Ti5Rh3 (P4/mmm) by DFT-r2SCAN -> compression modulus 178 GPa
monoclinic OsY4Br4 (C2/c, No. 15) by r²SCAN+rVV10 -> compression modulus 42 GPa
monoclinic Cu2Pd (C2/m, No. 12) by DFT-r2SCAN -> compression modulus 170 GPa
tetragonal distrontium rhodate (I4/mmm, No. 139) by DFT-r2SCAN -> compression modulus 141 GPa
tetragonal PtHfCa (P4/nmm, No. 129) by DFT-r2SCAN -> compression modulus 74 GPa
tetragonal GaRu3Nb2 (P4/mmm, No. 123) by DFT-r2SCAN -> compression modulus 240 GPa
monoclinic Cs2S5O16 (P2_1, No. 4) by DFT-r2SCAN -> compression modulus 14 GPa
hexagonal SnRuZr (P-62m, No. 189) by DFT-r2SCAN -> compression modulus 163 GPa
monoclinic WV2Se6 (C2/m, No. 12) by r²SCAN+rVV10 -> compression modulus 39 GPa
HfTe3 (P21/m) by r²SCAN+rVV10 -> compression modulus 34 GPa [lab value: bulk modulus = 45.3 GPa (295 K, high-pressure synchrotron powder diffraction)]
orthorhombic AuAgSr2 (Pmc2_1, No. 26) by DFT-r2SCAN -> compression modulus 37 GPa
ThNF (R-3m) by DFT-r2SCAN -> compression modulus 147 GPa
hexagonal ZnAgBa (P6_3/mmc, No. 194) by DFT-r2SCAN -> compression modulus 34 GPa
trigonal AuPtSc2Ge2 (P3m1, No. 156) by DFT-r2SCAN -> compression modulus 125 GPa
tetragonal Al4Pd3Mn (P4/mmm, No. 123) by DFT-r2SCAN -> compression modulus 143 GPa
orthorhombic ScY2Te (Amm2, No. 38) by r²SCAN+rVV10 -> compression modulus 60 GPa
rhombohedral Sc2N (R-3m, No. 166) by DFT-r2SCAN -> compression modulus 106 GPa
tetragonal Ir4Cr (I4/m, No. 87) by DFT-r2SCAN -> compression modulus 314 GPa
monoclinic Co2La2Si2C (C2/m, No. 12) by DFT-r2SCAN -> compression modulus 94 GPa
NaSr3Gd(PO4)3F (P-3) by DFT-r2SCAN -> compression modulus 82 GPa
orthorhombic Er2PbS4 (Pnma, No. 62) by DFT-r2SCAN -> compression modulus 60 GPa
TmOs2Si2 (I4/mmm) by DFT-r2SCAN -> compression modulus 186 GPa
tetragonal PtCs2Br4 (P4/mmm, No. 123) by r²SCAN+rVV10 -> compression modulus 12 GPa
orthorhombic PdRhGe2 (Pmc2_1, No. 26) by DFT-r2SCAN -> compression modulus 154 GPa
tetragonal GaCu3Se4 (I-42m, No. 121) by DFT-r2SCAN -> compression modulus 73 GPa
rhombohedral Cr3AlMn2S8 (R-3m, No. 166) by DFT-r2SCAN -> compression modulus 89 GPa
BaAsS2 (P21/c) by r²SCAN+rVV10 -> compression modulus 34 GPa
hexagonal ErCsS2 (P6_3/mmc, No. 194) by r²SCAN+rVV10 -> compression modulus 49 GPa
K2NaRhF6 (Fm-3m) by DFT-r2SCAN -> compression modulus 52 GPa
cubic In2RuLi (Fm-3m, No. 225) by DFT-r2SCAN -> compression modulus 107 GPa
hexagonal Nb3MgS6 (P6_322, No. 182) by DFT-r2SCAN -> compression modulus 75 GPa
cubic AlMgSc2 (Fm-3m, No. 225) by DFT-r2SCAN -> compression modulus 68 GPa